Calculated properties

Task: estimate the DFT-r2SCAN result for CuCdAuSiSe2S2 (P21).
Answer: volume 22.5 Å3/atom

Experiment gives HfGeO4 (I41/a) a volume of 10.34 Å³/atom (diffraction).
Task: estimate the DFT-r2SCAN result for HfGeO4 (I41/amd) (no spin).
Answer: volume 11.6 Å3/atom

Q: What does r2SCAN+rVV10 give for NaDyS2 (R-3m)?
A: The volume is 22.2 Å3/atom.

Q: What does DFT-r2SCAN give for ZrNb4 (C2/m)?
A: The volume is 18.9 Å3/atom.

Q: What does r2SCANh give for Sr16Y7Bi8SnO48 (P-1)?
A: The volume is 14.7 Å3/atom.

Q: What does r2SCANh give for Ca8Ta11AsO38 (P2)?
A: The volume is 13.5 Å3/atom.

Task: estimate the DFT (LDA) result for ZnSc2O4 (Fd-3m).
Answer: volume 11.4 Å3/atom

Task: estimate the DFT-r2SCAN result for HeNb4Co6Si2 (Amm2) (no spin).
Answer: volume 12.1 Å3/atom